Computed values

Tb₂Mn₂O₇ (space group Fd3̄m) | PBE+U | volume per atom: 11.6 Å^3/atom
TiTaNbN3 (space group Imm2), +0.5% uniaxial strain along [010] | GGA-PBEsol | volume per atom: 10.2 Å^3/atom
monoclinic zirconium oxide (space group P2₁/c), P = 7.5 GPa | r²SCAN | calculated minimum vertical band gap: 4.575 eV [experimental value: ZrO2 (monoclinic, P21/c) at ambient pressure: smallest direct gap = 5.3 eV (electron energy loss spectroscopy)]
Ge3Si3P8 (space group Pm) | GGA-PBEsol | formation energy per atom: 0.13 eV per atom
epsilon-indium(II) selenide | LDA (VWN) (remark: doubtful: it includes the strain energy of another functional's geometry) | energy difference ΔE with respect to the P63/mmc phase: -1.54 meV atom⁻¹
Pb₂NCl (space group R3̄m) | PET-OMAD-S (machine-learned potential) | lowest Γ-point phonon frequency excluding acoustic modes (imaginary reported as negative): 51.43 1/cm
Pb₂SbCl (space group P3m1) | RPBE | volume per atom: 40.1 Å^3/atom
ordered AlSe₀.₅S₀.₅ (space group Pmn2₁), uniaxial strain ε = +1% along [001] | SCAN | calculated band gap: 2.05 eV
CaMg₂Bi₂ (space group P3̄m1) | HSE06@PBE | calculated band gap: 1.16 eV
SrPbS₂ (space group R3̄m) | GGA-PBEsol | density ρ: 5.651 g/cm^3 | avg. NN distance r_NN: 2.972 Å | cell parameter a: 4.205 Å | c: 20.67 Å | average of the 6 shortest interatomic distances from the Sr site: 2.968 Å
ErPtBi (space group F4̄3m) | GGA-PBE | magnetization M: 0.91 μB per atom
Ti₃Ni₃Ge₂Si (space group P6̄) | GGA-PBEsol | formation energy per atom: -0.76 eV per atom
MoReS₄, freestanding sheet | GGA-PBE | electronic DOS in a window of about ±0.2 eV centered on the Fermi energy: 0.550 states/eV per atom
bunsenite (nickel monoxide) | r²SCAN+rVV10 (remark: not the ground state) | magnetization M: 1.00 μB per atom
Ti2Ta2NbVC6 (space group Amm2), -1.5% uniaxial strain along [001] | GGA-PBEsol | volume per atom: 10.2 Å^3/atom
Pb3Ge2Te5 (space group R-3m) | PET-OMat-S (machine-learned potential) | elastic stiffness constant C44: 37.78 GPa
SrCr₂As₂ (space group I4/mmm) | PET-OMat-S (machine-learned potential) (remark: doubtful: it relaxed to a cell whose proportions differ from the given one's by over 8%) | volume per atom: 20.4 Å^3/atom
Ir4Cd (space group R-3m), -0.75% biaxial strain in the (0001) plane | PET-OMat-S (machine-learned potential) | volume per atom: 15.2 Å^3/atom
SnWSe₅ (space group Pmn2₁), P = 2.5 GPa | HSE | calculated band gap: 0.00 eV
CaZrC4 (space group P-1) | GGA-PBEsol | volume per atom: 12.7 Å^3/atom
Ga₂Al₂Se₃S (space group P3m1) | PBE+D3(BJ) | volume per atom: 23.7 Å^3/atom
hexagonal nickel monoantimonide, (0001) biaxial strain, ε = +2% | GGA-PBEsol | volume per atom: 17.2 Å^3/atom [experimental value: unstrained NiSb (P63/mmc): volume = 17.28 Å³/atom (diffraction)]
NaRhO₂ (space group Fd3̄m) | PET-OMat-S (machine-learned potential) (remark: without LO-TO splitting) | highest phonon wavenumber at q = 0 (without LO–TO splitting): 518 1/cm
HoFe₄C₄ (space group P4₂/nmc) | GGA-PBE | formation energy per atom: 0.12 eV per atom
Y₃SiF₅ (space group P6̄2m) | GGA-PBEsol | volume per atom: 17.1 Å^3/atom
ordered PtGe₀.₁₂₅Si₀.₈₇₅ (space group Cm), (010) biaxial strain, ε = +0.5% | LAK | electronic DOS in a window of about ±0.4 eV centered on the Fermi energy: 0.245 states/eV per atom
GeBr4 (space group P21/c), at 1 GPa | DFT-LDA | m_e*: 1.09 m_e
AgGaSeTe (space group Cm), -2.4% strain along [001], no Poisson relaxation | DFT-LDA | calculated band gap: 0.00 eV
Nb₈C₅ (space group R3̄m) | rev-vdW-DF2 | electronic DOS in a window of about ±0.4 eV centered on the Fermi energy: 0.483 states/eV per atom
In₂SbBi (space group P4mm), P = 1.5 GPa | revPBE | total density of states (TDOS) at E_F: 0.301 states/eV per atom
thiospinel CuIr₂S₄ | GGA-PBE | formation energy per atom: -0.38 eV per atom
InGa₂Sb₃ (space group Imm2) | GGA-PBE | lowest Γ-point phonon frequency excluding acoustic modes (imaginary reported as negative): 44.65 1/cm